Zn4TeS3 in P-43m, No. 215; PBE; D_calc: 4.507 g/cc; mean nearest-neighbour (NN) spacing: 2.419 Å; lattice constant a: 5.634 Å; average distance between Te and its 4 nearest neighbours: 2.584 Å; average distance between S and its 4 nearest neighbours: 2.395 Å
Hf2ZrSnTi4O16 in C2; PBE; D_calc: 6.407 g/cc; mean nearest-neighbour (NN) spacing: 1.902 Å; lattice constant a: 7.031 Å; cell length b: 10.62 Å; c-axis lattice parameter: 7.043 Å; angle β between the conventional lattice vectors a and c: 90.00 deg
AgPt3Au2 in C2, No. 5; r²SCAN; D_calc: 18.50 g/cc; mean nearest-neighbour (NN) spacing: 2.792 Å; lattice constant a: 4.930 Å; cell length b: 8.567 Å; c-axis lattice parameter: 4.861 Å; angle β between the conventional lattice vectors a and c: 108.1 deg
Ag2As2S3TeSe2 in Cm, No. 8; PBE; D_calc: 4.362 g/cc; mean nearest-neighbour (NN) spacing: 2.427 Å; lattice constant a: 10.37 Å; cell length b: 8.171 Å; c-axis lattice parameter: 8.099 Å; angle β between the conventional lattice vectors a and c: 124.0 deg
Hf4ZrTiN6 in C2/m; PBEsol; D_calc: 11.63 g/cc; mean nearest-neighbour (NN) spacing: 2.210 Å; lattice constant a: 5.468 Å; cell length b: 9.491 Å; c-axis lattice parameter: 5.465 Å; angle β between the conventional lattice vectors a and c: 109.4 deg
NaIn3 in Fm-3m, No. 225; PBE; D_calc: 5.670 g/cc; mean nearest-neighbour (NN) spacing: 3.269 Å; lattice constant a: 7.550 Å; average distance between Na and its 8 nearest neighbours: 3.269 Å; average distance between In and its 8 nearest neighbours: 3.269 Å
ZrSe2 (zirconium diselenide) in P21/c, No. 14; r²SCAN; D_calc: 5.787 g/cc; mean nearest-neighbour (NN) spacing: 2.670 Å; lattice constant a: 6.453 Å; cell length b: 6.720 Å; c-axis lattice parameter: 6.682 Å; angle β between the conventional lattice vectors a and c: 99.28 deg [lab value: ZrSe2 (hexagonal, P-3m1): density = 5.48 g/cm³]
Ag6AsPS6 in R3; PBEsol; D_calc: 5.522 g/cc; mean nearest-neighbour (NN) spacing: 2.310 Å; lattice constant a: 10.58 Å; c-axis lattice parameter: 8.805 Å; average distance between As and its 3 nearest neighbours: 2.298 Å; average distance between P and its 3 nearest neighbours: 2.156 Å
Ga8Te4Se3S in P3m1, No. 156; PBE+D3(BJ); D_calc: 5.172 g/cc; mean nearest-neighbour (NN) spacing: 2.504 Å; lattice constant a: 3.913 Å; c-axis lattice parameter: 32.37 Å; average distance between Se and its 3 nearest neighbours: 2.519 Å; average distance between S and its 3 nearest neighbours: 2.441 Å
Mg2Zn2Br3Cl5 in P1, No. 1; PBE+D3(BJ); D_calc: 3.535 g/cc; mean nearest-neighbour (NN) spacing: 2.517 Å; lattice constant a: 6.368 Å; cell length b: 7.294 Å; c-axis lattice parameter: 7.315 Å; average distance between Cl and its 3 nearest neighbours: 2.503 Å
HfZr2TiO8 in Pmm2, No. 25; PBE; D_calc: 6.676 g/cc; mean nearest-neighbour (NN) spacing: 2.032 Å; lattice constant a: 3.562 Å; cell length b: 3.566 Å; c-axis lattice parameter: 10.51 Å; average distance between Zr and its 4 nearest neighbours: 2.051 Å
Hf4Ti2SiGeO16 in Pmmm; PBE; D_calc: 7.117 g/cc; mean nearest-neighbour (NN) spacing: 1.935 Å; lattice constant a: 6.188 Å; cell length b: 6.596 Å; c-axis lattice parameter: 6.667 Å; average distance between Ti and its 6 nearest neighbours: 2.007 Å
Ca10ZnCdO12 in C2/m, No. 12; r²SCAN; D_calc: 3.960 g/cc; mean nearest-neighbour (NN) spacing: 2.345 Å; lattice constant a: 11.67 Å; cell length b: 6.741 Å; c-axis lattice parameter: 10.05 Å; angle β between the conventional lattice vectors a and c: 125.1 deg
Sr2Mg3InAg2 in I4mm, No. 107; PBEsol; D_calc: 4.808 g/cc; mean nearest-neighbour (NN) spacing: 3.037 Å; lattice constant a: 4.921 Å; c-axis lattice parameter: 16.50 Å; average distance between Mg and its 5 nearest neighbours: 2.934 Å; average distance between In and its 5 nearest neighbours: 2.976 Å
Al5InP2As3Sb in Cm, No. 8; r²SCAN; D_calc: 3.816 g/cc; mean nearest-neighbour (NN) spacing: 2.442 Å; lattice constant a: 17.73 Å; cell length b: 4.070 Å; c-axis lattice parameter: 8.154 Å; angle β between the conventional lattice vectors a and c: 103.2 deg
CoNiPtSi6 in Imm2, No. 44; PBEsol; D_calc: 6.488 g/cc; mean nearest-neighbour (NN) spacing: 2.325 Å; lattice constant a: 3.841 Å; cell length b: 5.569 Å; c-axis lattice parameter: 11.52 Å; average distance between Ni and its 8 nearest neighbours: 2.343 Å
cubic spinel zinc indate; r²SCAN; D_calc: 6.708 g/cc; mean nearest-neighbour (NN) spacing: 2.069 Å; lattice constant a: 8.925 Å; average distance between Zn and its 4 nearest neighbours: 2.025 Å
Sn2Pb3Ge5 in C2; PBEsol; D_calc: 6.679 g/cc; mean nearest-neighbour (NN) spacing: 2.679 Å; lattice constant a: 13.93 Å; cell length b: 6.245 Å; c-axis lattice parameter: 9.861 Å; angle β between the conventional lattice vectors a and c: 134.9 deg
PtSeS in P21/c, No. 14; PBEsol; D_calc: 7.858 g/cc; mean nearest-neighbour (NN) spacing: 2.291 Å; lattice constant a: 5.640 Å; cell length b: 8.293 Å; c-axis lattice parameter: 5.532 Å; angle β between the conventional lattice vectors a and c: 90.88 deg
Al3GaSbAs3 in R3m, No. 160; PBEsol; D_calc: 4.235 g/cc; mean nearest-neighbour (NN) spacing: 2.494 Å; lattice constant a: 8.202 Å; c-axis lattice parameter: 10.04 Å; average distance between Sb and its 4 nearest neighbours: 2.602 Å; average distance between As and its 4 nearest neighbours: 2.482 Å
ZrNb2Mo3C6 in P2/m, No. 10; PBEsol; D_calc: 8.148 g/cc; mean nearest-neighbour (NN) spacing: 2.177 Å; lattice constant a: 5.418 Å; cell length b: 3.121 Å; c-axis lattice parameter: 7.675 Å; angle β between the conventional lattice vectors a and c: 90.25 deg
Cd2TeSe in P-4m2; LDA; D_calc: 5.942 g/cc; mean nearest-neighbour (NN) spacing: 2.665 Å; average distance between Te and its 4 nearest neighbours: 2.759 Å; average distance between Se and its 4 nearest neighbours: 2.634 Å
BaPbTi2O6 in I4mm, No. 107; PBEsol; D_calc: 7.018 g/cc; mean nearest-neighbour (NN) spacing: 2.042 Å; lattice constant a: 5.556 Å; c-axis lattice parameter: 8.221 Å; average distance between Pb and its 8 nearest neighbours: 2.673 Å; average distance between Ba and its 8 nearest neighbours: 2.768 Å
PtCoCuNi5 in I212121, No. 24; PBE; D_calc: 10.84 g/cc; mean nearest-neighbour (NN) spacing: 2.494 Å; lattice constant a: 5.110 Å; cell length b: 5.110 Å; c-axis lattice parameter: 14.34 Å; average distance between Ni and its 12 nearest neighbours: 2.548 Å
Th2SeS5 in Pm, No. 6; r2SCAN+D3(BJ); D_calc: 5.540 g/cc; mean nearest-neighbour (NN) spacing: 2.506 Å; lattice constant a: 5.455 Å; cell length b: 4.170 Å; c-axis lattice parameter: 9.359 Å; angle β between the conventional lattice vectors a and c: 98.03 deg
LiSrB3S6 in Cc, No. 9; PBE; D_calc: 2.212 g/cc; mean nearest-neighbour (NN) spacing: 1.980 Å; lattice constant a: 15.05 Å; cell length b: 8.783 Å; c-axis lattice parameter: 8.128 Å; angle β between the conventional lattice vectors a and c: 116.8 deg [lab value: a = 14.933, b = 8.703, c = 7.866 Å (diffraction, on the paper's own axes)]
Ge3CSi6 in Cm, No. 8; PBEsol; D_calc: 3.535 g/cc; mean nearest-neighbour (NN) spacing: 2.200 Å; lattice constant a: 12.41 Å; cell length b: 3.758 Å; c-axis lattice parameter: 9.218 Å; angle β between the conventional lattice vectors a and c: 119.5 deg
Hf6CoNi3Si6 in Cm, No. 8; r²SCAN; D_calc: 10.18 g/cc; mean nearest-neighbour (NN) spacing: 2.439 Å; lattice constant a: 9.867 Å; cell length b: 3.812 Å; c-axis lattice parameter: 12.79 Å; angle β between the conventional lattice vectors a and c: 90.21 deg
HfSnCl8 in P2; PBE+D3(BJ); D_calc: 3.522 g/cc; mean nearest-neighbour (NN) spacing: 2.389 Å; lattice constant a: 6.183 Å; cell length b: 7.366 Å; c-axis lattice parameter: 6.328 Å; angle β between the conventional lattice vectors a and c: 108.2 deg
Li6Sb2SeS5 in P1; PBEsol; D_calc: 3.117 g/cc; mean nearest-neighbour (NN) spacing: 2.471 Å; lattice constant a: 7.075 Å; cell length b: 7.091 Å; c-axis lattice parameter: 7.586 Å; average distance between S and its 5 nearest neighbours: 2.488 Å
Bi3SbS6 in Cm, No. 8; r2SCAN+D3(BJ); D_calc: 6.059 g/cc; mean nearest-neighbour (NN) spacing: 2.575 Å; lattice constant a: 14.47 Å; cell length b: 3.877 Å; c-axis lattice parameter: 9.229 Å; angle β between the conventional lattice vectors a and c: 94.88 deg
Zr3TeS2 in R32; PBE; D_calc: 6.385 g/cc; mean nearest-neighbour (NN) spacing: 2.702 Å; lattice constant a: 6.220 Å; c-axis lattice parameter: 10.84 Å; average distance between Te and its 6 nearest neighbours: 2.799 Å; average distance between S and its 6 nearest neighbours: 2.729 Å